When Ca₇PbTi₁₆O₄₀ in Fmm2, no. 42 is calculated with r2SCANh, the calculated electronic band gap is 3.86 eV. When stannite Cu2CdSiTe4 in I-42m is calculated with HSE06, the calculated electronic band gap is 1.29 eV. When Y₂ScS₃ in P-3m1, no. 164 is calculated with PBEsol, the calculated electronic band gap is 0.00 eV. We ran HSE06 on orthorhombic TbCoO₃ (remark: 4f levels left out) and found that its calculated electronic band gap is 3.14 eV. We ran HSE06 on TlAlF₄ in P4/mbm, no. 127 and found that its calculated electronic band gap is 5.39 eV. When Zn₇Ta₈VO₂₈ in P1, no. 1 is calculated with PBE0, the calculated electronic band gap is 2.54 eV. We ran HSE06 on Mg2Al2Po5 in P-3m1 and found that its calculated electronic band gap is 0.23 eV. When ZnCN2 in R-3m is calculated with HSE06, the calculated electronic band gap is 3.43 eV. Experiment gives ZnCN2 (I-42d) a band gap of 4.32 eV (indirect gap). When ScInTe3 in R3m is calculated with HSE06, the calculated electronic band gap is 1.06 eV. When Zr₈C₇ in Fm-3m, no. 225 is calculated with r2SCAN, the calculated electronic band gap is 0.00 eV. When SrCoRuO₅ in C2/c, no. 15 is calculated with HSE06, the calculated electronic band gap is 1.60 eV. We ran r2SCAN on LuRu in Pm-3m, no. 221 and found that its calculated electronic band gap is 0.00 eV. When LiNbO3-type ZnSnO₃ in R3c, no. 161 is calculated with evGW0, the calculated electronic band gap is 3.84 eV. In experiments on ZnSnO3 (R3c), the band gap is 3.4 eV. We ran r2SCANh on pyrite-type ZnO₂ and found that its calculated electronic band gap is 4.06 eV. As measured, ZnO2 (Pa-3) has a band gap of 4.5 eV (nanostructure, optical measurement). When Al2GeS in Pna21 is calculated with HSE06, the calculated electronic band gap is 2.17 eV. We ran r2SCAN on BeZnSi2P4 in I-4 and found that its calculated electronic band gap is 1.58 eV. When Sc₆ZnTe₂ in Pnma, no. 62 is calculated with r2SCAN+rVV10, the calculated electronic band gap is 0.00 eV. When Ag₂ZnGeTe₄ in I-42m, no. 121 is calculated with r2SCAN, the calculated electronic band gap is 0.00 eV. When LaGaSe₂ in R-3m, no. 166 is calculated with r2SCAN+rVV10, the calculated electronic band gap is 1.19 eV. We ran HSE06 on Rb₂SiF₆ in Fm-3m, no. 225 and found that its calculated electronic band gap is 9.81 eV. When Ba₂SrUO₆ in P2₁/c, no. 14 is calculated with HSE06, the calculated electronic band gap is 4.17 eV. When Sr16Zn7SnP16 in P1 (start: r²SCAN) is calculated with GW (G0W0@r2SCAN), the calculated electronic band gap is 1.10 eV. We ran HSE06 on NiAsS₃ in C2/m, no. 12 and found that its calculated electronic band gap is 2.24 eV. When CdZnSe2 in P-4m2 is calculated with DD-RSH-CAM with spin-orbit coupling, the calculated electronic band gap is 2.19 eV. Experimentally, CdZnSe2 (alloy, F-43m) has a band gap of 2.1 eV (experimental value quoted from Adachi's 2009 compilation). We ran DD-r2SCANH with spin-orbit coupling on Ca₂PbO₄ in Pbam, no. 55 and found that its calculated electronic band gap is 3.61 eV. Experiment gives it a band gap of 2.94 eV (orthorhombic, powder). When Ag2CdGeTeSe3 in P1 is calculated with r2SCAN+rVV10, the calculated electronic band gap is 0.65 eV. When HgCd₂Se₂S in Cmc2₁, no. 36 is calculated with HSE06, the calculated electronic band gap is 1.15 eV. When Cs₁₅TlTa₈I₄₈ in Cm, no. 8 is calculated with HSE06, the calculated electronic band gap is 0.95 eV. When ordered ZnTe₀.₂₅Se₀.₇₅ in I-42m, no. 121 is calculated with r2SCAN+rVV10, the calculated electronic band gap is 1.74 eV. When Li₆Si₂O₇ in P-42₁m, no. 113 is calculated with HSE06, the calculated electronic band gap is 6.70 eV. When YRh₃P₂ in C2/m, no. 12 is calculated with r2SCAN, the calculated electronic band gap is 0.00 eV. When Ta₃SI₃Br₄ in P3m1, no. 156 is calculated with DD-r2SCANH with spin-orbit coupling, the calculated electronic band gap is 1.79 eV.